Simulation summary

At the r2SCAN level, tetragonal CrRaS₂ (P4/nmm) shows a bulk modulus of 55 GPa.

At the PBEsol level, monoclinic NbLaPb₂O₆ (C2/m) shows a mean electron mass of 0.36 electron masses.

According to LDA, trigonal Mg₅CdTe₆ (P3m1) has a volume of 32 Å³ per atom.

At the mTASK level, monoclinic In₂Sc₂P₃F₃ (C2) shows an onset of strong absorption (10 per μm) of 2.523 eV, a reflectance at 589 nm of 23.96 %, a refractive index at 589 nm of 2.907, an extinction coefficient at 589 nm of 0.166, a refractive index at 193 nm of 1.340 and an extinction coefficient at 193 nm of 1.518.

At the PBEsol level, rhombohedral CuCo₄Ti₃ (R3̄m) shows a density of states within about 0.2 eV of the Fermi level of 0.774 states/eV per atom, a shear modulus (Hill average) of 38.42 GPa, a Young's modulus (Hill average) of 108.5 GPa, an elastic constant C11 of 304.1 GPa, an elastic constant C12 of 173.6 GPa and an elastic constant C13 of 140.3 GPa.

At the r2SCAN level, orthorhombic Sn₃Rh₅ (Cmmm) (biaxially strained by -3.6% in the (001) plane) (remark: doubtful) shows an energy relative to the unstrained cell of 41.62 meV/atom.

At the HSE03 level, tetragonal WY₂ (I4/mmm) (2 GPa) shows a computed band gap of 0.0 eV.

According to r2SCAN, kyanite (Al₂SiO₅) (uniaxial strain ε = -1.5% along [010]) has a mean electron mass of 0.42 electron masses.

According to r2SCAN, orthorhombic AlScGa₄Y₂N₈ (Amm2) (uniaxial strain ε = -2% along [001]) has an onset of strong absorption (10 per μm) of 3.512 eV, a reflectance at 589 nm of 20.48 %, a refractive index at 589 nm of 2.653, an extinction coefficient at 589 nm of 0.001, a refractive index at 193 nm of 2.318 and an extinction coefficient at 193 nm of 1.774.

According to r2SCAN, Mg4IrCu3 (P4/mmm) has a lattice constant a of 4.418 Å, a lattice constant c of 6.161 Å, a density of 6.628 g/cm³ and a mean distance to the nearest neighbour of 2.687 Å.

At the PET-OMat-S (machine-learned potential) level, monoclinic PdNiMgSrSi₂ (P2₁/m) shows a bulk modulus of 76 GPa.

According to AM05, MgCdZnHgS4 (Pmm2) (on the lattice of MgCdZnHgSe4) has a computed band gap of 0.8 eV.

According to r2SCAN, rhombohedral Mn₃CrMo₂ (R3̄m) has an energy of formation of 0.3 eV per atom.

At the PBEsol level, monoclinic NbCa₂N₃ (C2/c) (biaxially strained by -2% in the (010) plane) shows a volume of 15 Å³ per atom.

According to PET-MAD-S 1.6+D3(BJ) (machine-learned potential), monoclinic Al₄PAsBiSb (Pm) has an energy of formation of -0.3 eV per atom.

At the r²SCAN+SOC level, tetragonal NiCo₅MoTa (P4/mmm) shows a net moment of 0.2 μB per atom.

According to N12, tetragonal Pt₃Zr₂Ca (P4/mmm) has a density of states within about 0.2 eV of the Fermi level of 0.769 states/eV per atom.

At the optB88-vdW level, Mo4InAlC2 (P-6m2) shows an energy of formation of -0.1 eV per atom.

At the rev-vdW-DF2 level, 2H-WSSe (P6₃mc) shows a bulk modulus of 50 GPa.

According to r2SCAN, rhombohedral NiCoTi₂Si₂ (R3m) (biaxially strained by +1% in the (0001) plane) (remark: doubtful: the average over energy may be far from the value at the Fermi level itself, and can even change the other way) has a density of states within about 0.2 eV of the Fermi level of 0.624 states/eV per atom.

At the vdW-DF-cx level, trigonal Nb₂MoSe₃Te₃ (P3m1) shows a density of states within about 0.2 eV of the Fermi level of 0.625 states/eV per atom.

At the rVV10 level, triclinic C₁₈H₄F₄N₄O₄ (P1̄) shows a hole mass (harmonic mean over directions) of 5.219 m_e.

According to r2SCAN, VPt3 (Pm-3m) (at 3 GPa) has a density of states within about 0.2 eV of the Fermi level of 0.910 states/eV per atom, a spin polarisation near the Fermi level of 60.30 % and a largest spin moment on one atom of 1.604 μB. In experiments on VPt3 (phase not stated) at ambient pressure, the ordered moment is 1 μB (for V, 1.7 K, atomically ordered).

At the SOGGA level, orthorhombic Al₇Cu₂Pt₅ (Cmmm) (biaxially strained by -2.4% in the (001) plane) shows a density of states within about 0.4 eV of the Fermi level of 0.257 states/eV per atom and a mean in-plane stress, positive in tension of -3.807 GPa.

At the SevenNet-0 (machine-learned potential) level, monoclinic NbRb₂Br₂I₄ (C2/m) (uniaxial strain ε = +1.5% along [100]) shows a volume of 43 Å³ per atom.

At the PET-OMat-S (machine-learned potential) level, cubic AlNiFeTi (F4̄3m) shows an energy of formation of -0.5 eV per atom.

According to LDA, alpha-germanium(II) sulfide has a hole mass (harmonic mean over directions) of 1.157 m_e. In experiments on it, the hole mass is 1.59 m_e (orthorhombic layered, along b, 77 K, ARPES).

According to SevenNet-l3i5 (machine-learned potential), tetragonal GeTiO₃ (P4mm) (8 GPa) has a volume of 12 Å³ per atom.

According to PET-OMat-S (machine-learned potential), SnSi7C2Ge6 (R3m) has a lowest optical phonon at the zone centre (negative if imaginary) of 40.23 cm⁻¹.

According to mBEEF, monoclinic SnTi₂Ca₂O₈ (C2/m) (remark: doubtful) has a hole mass (harmonic mean over directions) of 2.671 m_e.

According to HSE06, hexagonal ZnO (zinc monoxide) (P6₃mc) has a density of 5.662 g/cm³, a mean distance to the nearest neighbour of 1.978 Å, a lattice constant a of 3.235 Å, a lattice constant c of 26.34 Å and a mean distance from the O site to its 4 nearest neighbours of 1.979 Å. When ZnO (phase not stated) is measured, the density is 5.68 g/cm³ (single crystal, hexagonal, class 6mm).

At the PET-OMat-S (machine-learned potential) level, CaWMnP2 (I-4m2) (-1% uniaxial strain along [100]) shows a volume of 18 Å³ per atom.